At the WC level, cubic MgZn3O4 (Pm-3m, cubic) shows a formation energy of -1.88 eV per atom. According to GGA-PBEsol, orthorhombic KCO2 (Pbam, orthorhombic) (remark: doubtful: it includes the strain energy of another functional's geometry) has a formation energy of -1.62 eV per atom. In experiments on it, the formation enthalpy is -1347 kJ/mol for K2C2O4, or -1.745 eV/atom (powder, 298.15 K, solution calorimetry). According to GGA-PBEsol, hexagonal TaV4WC6 (P-6, hexagonal) has a formation energy of -0.14 eV per atom. At the WC level, trigonal Sn2SiGe3 (P3m1, trigonal) (remark: doubtful: it includes the strain energy of another functional's geometry) shows a formation energy of 0.08 eV per atom. At the GGA-PBE level, SnGe2Si5C4 (Pm) shows a formation energy of 0.55 eV per atom. At the PET-OMat-S (machine-learned potential) level, cubic IrSi2 (Fm-3m, cubic) shows a formation energy of -0.51 eV per atom. At the r2SCAN meta-GGA level, monoclinic LaYTa2O8 (C2, monoclinic) (remark: doubtful: it includes the strain energy of another functional's geometry) shows a formation energy of -3.56 eV per atom. At the GGA-PBEsol level, orthorhombic TiSnS4 (Imma, orthorhombic) shows a formation energy of -0.84 eV per atom. At the GGA-PBEsol level, orthorhombic Mg6SiGe2 (Immm, orthorhombic) (remark: doubtful: it includes the strain energy of another functional's geometry) shows a formation energy of -0.24 eV per atom. According to r2SCAN meta-GGA, monoclinic niobium diarsenide (C2/m, monoclinic) (remark: doubtful: it includes the strain energy of another functional's geometry) has a formation energy of -0.61 eV per atom. According to DFT-LDA, monoclinic Mg8S3O5 (C2, monoclinic) has a formation energy of -2.27 eV per atom. At the GGA-PBE level, orthorhombic SrLaSn8 (Amm2, orthorhombic) (remark: doubtful: it includes the strain energy of another functional's geometry) shows a formation energy of -0.36 eV per atom. According to r2SCAN meta-GGA, a two-dimensional structure of monoclinic SnGeS4 (P2/m, monoclinic) (1-layer) (remark: doubtful: it includes the strain energy of another functional's geometry) has a formation energy of -0.35 eV per atom. According to GGA-PBEsol, TlGaSeS (Fmmm) has a formation energy of -0.57 eV per atom. According to r2SCAN meta-GGA, monoclinic In2Al2SeS5 (C2, monoclinic) (remark: doubtful: it includes the strain energy of another functional's geometry) has a formation energy of -0.91 eV per atom. At the DFT-LDA level, orthorhombic AuCuSn2 (Pnnm, orthorhombic) shows a formation energy of -0.14 eV per atom. At the SevenNet-l3i5+D3(BJ) (machine-learned potential) level, rhombohedral antimony selenide shows a formation energy of -0.29 eV per atom. In the lab, Sb2Se3 (Pnma) shows a formation enthalpy of -128 kJ/mol (at 298.15 K, by direct synthesis calorimetry). According to GGA-PBE, orthorhombic ZrGe2SiO8 (Pmmm, orthorhombic) has a formation energy of -2.12 eV per atom. According to DFT-LDA, spinel CdAl2S4 (Fd-3m) (remark: doubtful: it includes the strain energy of another functional's geometry) has a formation energy of -1.10 eV per atom. According to DFT-LDA, hexagonal InGaSe2 (P63mc, hexagonal) has a formation energy of -0.50 eV per atom. According to revPBE, Ti3CN2 (P-3m1) (remark: doubtful: it includes the strain energy of another functional's geometry) has a formation energy of -1.50 eV per atom. At the optB88-vdW level, orthorhombic RuNbO4 (Cmmm, orthorhombic) (remark: doubtful: it includes the strain energy of another functional's geometry) shows a formation energy of -2.11 eV per atom. At the GGA-PBE level, monoclinic Ga3Al2PAs4 (Cm, monoclinic) shows a formation energy of -0.42 eV per atom. At the GGA-PBE level, rhombohedral InAlSe3 (R3c, rhombohedral) (remark: doubtful: it includes the strain energy of another functional's geometry) shows a formation energy of -0.59 eV per atom. At the SevenNet-l3i5 (machine-learned potential) level, orthorhombic Hf2ZrTi2N5 (Imm2, orthorhombic) shows a formation energy of -1.74 eV per atom. At the r2SCAN meta-GGA level, orthorhombic YTaSi2 (Pmc21, orthorhombic) shows a formation energy of -0.55 eV per atom. At the PET-OMat-S (machine-learned potential) level, monoclinic Mg2GeSiN4 (P21, monoclinic) shows a formation energy of -0.93 eV per atom. At the optB86b-vdW level, tetragonal Na2TaNbO6 (P4/m, tetragonal) (remark: doubtful: it includes the strain energy of another functional's geometry) shows a formation energy of -2.78 eV per atom. According to PET-OMAD-S (machine-learned potential), NbTi3C4 (Pmmm) has a formation energy of -0.89 eV per atom. At the PET-OMAD-S (machine-learned potential) level, monoclinic Hg4Zn2SeS2Te3 (Pm, monoclinic) shows a formation energy of -0.26 eV per atom. At the DFT-LDA level, monoclinic H4MnO2BrCl (Cm, monoclinic) (remark: doubtful: it includes the strain energy of another functional's geometry) shows a formation energy of -1.13 eV per atom. At the r2SCAN meta-GGA level, hexagonal aluminum diboride (P6/mmm, hexagonal) (remark: doubtful: it includes the strain energy of another functional's geometry) shows a formation energy of -0.04 eV per atom. Measurements on it find a formation enthalpy of -67 kJ/mol (hexagonal).